First-principles data

[WC] Hf2TiNiSi4 (space group Pm, no. 6): calculated band gap = 0.0 eV
[HSE06 hybrid DFT] AgGaSSe (space group P3m1, no. 156), in the unit cell of InGaSSe: calculated band gap = 0.0 eV; vs measured: AgGaSSe (alloy, I-42d): band gap = 2.33 eV (nanostructure, UV-vis absorption edge extrapolation)
[GGA-PBEsol] hcp Au, initially HCP: calculated band gap = 0.0 eV; vs measured: Au (Fm-3m): band gap = 0 eV (a metal, no gap)
[GGA-PBEsol] zinc blende SiGe (space group F-43m, no. 216): calculated band gap = 0.5 eV; vs measured: Si0.5Ge0.5 (alloy, amorphous): optical gap = 1.45 eV (film, hydrogenated a-Si,Ge:H, about 50 at.% Ge, glow discharge, Tauc plot)
[GGA-PBE] As2GaAlN4 (space group P3m1, no. 156), in the unit cell of In2GaAlN4: calculated band gap = 0.0 eV
[SCAN] Fe2PtNi (space group P2/m, no. 10): calculated band gap = 0.0 eV
[DFT-LDA] KCo2Zn9 (space group P6/mmm, no. 191), at 3 GPa: calculated band gap = 0.0 eV
[GGA-PBEsol] TiSiO4 (space group C2, no. 5), uniaxially strained by +4.5% along [001]: calculated band gap = 3.5 eV
[PBE0@PBE] Hf2Zr2SnS10 (space group P-3m1, no. 164), (0001) biaxial strain, ε = -0.75%: calculated band gap = 2.3 eV
[WC] GeSe, two-dimensional crystal, uniaxial Δa/a0 = +2.4%, with a the shortest lattice vector: calculated band gap = 0.8 eV
[revPBE] CuAu-type InGaP2: calculated band gap = 0.7 eV; vs measured: InGaP2 (alloy, F-43m): band gap = 1.9 eV (295 K)
[HSE06+D3(BJ)] Cd3Hg2S3Se2 (space group R3m, no. 160): calculated band gap = 0.6 eV
[PBE+D3] Mg3Cd2O5 (space group Immm, no. 71): calculated band gap = 1.3 eV
[GW (G₀W₀@PBE)] CaCdZn2O4 (space group Amm2, no. 38), (010) biaxial strain, ε = -1.5%: calculated band gap = 1.8 eV
[GGA-PBE] rock salt PbTe (space group Fm-3m, no. 225), uniaxially strained by +0.5% along [001]: calculated band gap = 0.8 eV; vs measured: unstrained PbTe (Fm-3m): band gap = 0.31 eV (direct)
[HSEsol] BP (space group Fm-3m): calculated band gap = 0.0 eV; vs measured: BP (F-43m): band gap = 2.1 eV
[HSEsol] GeSi2O6 (space group C2, no. 5): calculated band gap = 6.4 eV
[HSE06 hybrid DFT] In3TeSeS (space group Cm, no. 8), (100) biaxial strain, ε = +2% (remark: doubtful: the step to a band edge, which was taken from another method's bands, may not hold here): calculated band gap = 1.0 eV
[PBE+D3(BJ)] HgInSSe (space group P-6m2, no. 187): calculated band gap = 0.0 eV
[PW91] SnSe, sheet, -2% biaxial strain in its plane: calculated band gap = 0.7 eV
[GW (G₀W₀@LDA)] perovskite KMgF3 (space group Pm-3m, no. 221), (001) biaxial strain, ε∥ = +3%, ε⊥ = 0: calculated band gap = 11.2 eV
[GGA-PBEsol] TaNbTi2Al12 (space group Pmmm): calculated band gap = 0.0 eV
[GGA-PBE] palmierite-type Ba3Nb2O8: calculated band gap = 4.6 eV
[WC] In3GaSe3S, two-dimensional crystal: calculated band gap = 1.4 eV
[WC] 2H-ZnS: calculated band gap = 1.9 eV; vs measured: band gap = 3.91 eV (2H, 2 K, gap at Gamma)
[GW (G₀W₀@LDA)] antifluorite Li2Te (space group Fm-3m): calculated band gap = 3.7 eV
[HSE06@PBE] GaAlN2 (space group Ima2, no. 46): calculated band gap = 3.9 eV
[HSE06@PBE] PbHgTe2 (space group R3m, no. 160): calculated band gap = 0.7 eV
[GW (G₀W₀@PBE)] Mg2ZnO3 (space group P-3m1, no. 164), (0001) biaxial strain, ε = -2.4%: calculated band gap = 5.3 eV
[PW91] YMn6Sn6 (space group P6/mmm, no. 191), ε = +2.4% along [0001], all other strain components zero: calculated band gap = 0.0 eV
[LDA (VWN)] PbCdSSe (space group R3m), +1.5% biaxial strain in the (0001) plane: calculated band gap = 0.7 eV
[PBE0@PBE] AlGa2N3 (space group Imm2, no. 44), (001) biaxial strain, ε = +1.5%: calculated band gap = 4.3 eV; vs measured: AlGa2N3 (alloy, P63mc): band gap = 4.09 eV (film, photoluminescence peak)